Computed values

At the DFT (r2SCAN) level, P substituting for O in Rb3WO3F3 [R3] (1 in 9) shows an energy of substitution of 5.54 eV.
At the DFT-PBEsol level, the (110) surface of Zr<sub>5</sub>RhZn<sub>4</sub> [P4/mmm] (4.7 Å thin film) shows a DOS within ~0.2 eV of E<sub>F</sub> of 1.246 states/eV per atom.
At the hybrid DFT (HSE06) level, the (11-20) surface of BeHfSi [P63/mmc] (5.5 Å film) shows an electron work function of 4.34 eV.
According to DFT (r2SCAN), the (110) surface of HfMnAu<sub>4</sub> [P4/mmm] (9.8 Å thin film) has an electron work function of 4.63 eV.
At the DFT-PBEsol level, a neutral Cu vacancy in NiAgCu2 [P4/mmm] (32-atom cell) shows a DOS within ~0.4 eV of E<sub>F</sub> of 0.800 states/eV per atom.
At the r²SCAN+rVV10 level, the neutral Va<sub>V</sub> defect (next to 1 S and 5 Se) in Mo<sub>2</sub>V<sub>2</sub>S<sub>5</sub>Se<sub>3</sub> [Pm] (pure-element reservoirs, 24-atom supercell) (remark: doubtful: it includes the strain energy of another functional's geometry) shows a formation enthalpy of 4.45 eV.
At the DFT (r2SCAN) level, IrCo<sub>2</sub>Ni<sub>3</sub>Si<sub>6</sub> [Pmm2] shows a cell parameter a of 2.857 Å, a b of 3.393 Å and a c of 14.35 Å.
At the PBEsol+D3(BJ) level, Zn<sub>2</sub>Si<sub>2</sub>PAs<sub>3</sub> [C2] shows an atomic volume of 20.5 Å³/atom.
At the r²SCAN+D4+SOC level, the neutral Sb<sub>Se</sub> defect (site 1 of 4) in a sheet of InSb<sub>5</sub>Se<sub>4</sub>Te<sub>5</sub> (pure-element reservoirs, 30-atom supercell) (remark: doubtful: it includes the strain energy of another functional's geometry) shows a formation enthalpy of 1.02 eV.
According to rev-vdW-DF2, the Al<sub>Ga</sub> defect in Y<sub>2</sub>Ir<sub>3</sub>GaSi<sub>4</sub> [P-4m2] (1-in-4 replacement) has a DOS within ~0.4 eV of E<sub>F</sub> of 0.478 states/eV per atom.
According to hybrid DFT (HSE06), In substituting for Te (next to 3 As) in Ge2As2Te5 [P-3m1] (1 in 20) (remark: doubtful: it includes the strain energy of another functional's geometry) has an energy of substitution of 0.04 eV.
According to DFT (r2SCAN), a (0001)-oriented film of Rh<sub>2</sub>In<sub>3</sub> (film thickness ~11 Å) has an electron work function of 4.39 eV.
At the hybrid DFT (HSE06) level, the (100) surface of Sr2CdAs2 [Cmc21] (8.8 Å film) shows a CBM depth below vacuum of 3.07 eV.
At the DFT (r2SCAN) level, the Re<sub>Lu</sub> defect in fergusonite lutetium tantalate [C2/c] (1-in-4 replacement) shows a total magnetization of the cell of 2 Bohr magnetons and a maximum site-projected spin moment of 1.208 Bohr magnetons.
According to MACE-MPA-0 (machine-learned potential), La2I5 [P21/m] (remark: doubtful: it relaxed to a cell whose proportions differ from the given one's by over 8%) has an atomic volume of 45.5 Å³/atom. Experimentally, La2I5 (P21/m) has a volume of 39.52 Å³/atom (293 K, diffraction).
According to DFT (r2SCAN), CsRbK<sub>4</sub>O<sub>2</sub>Cl<sub>2</sub> [P4/m] (remark: doubtful: the cell and its end members may not have kept one structure) has an alloy formation enthalpy from the P4/mbm parent compounds RbK<sub>2</sub>OCl and CsK<sub>2</sub>OCl of 3.293 meV/atom.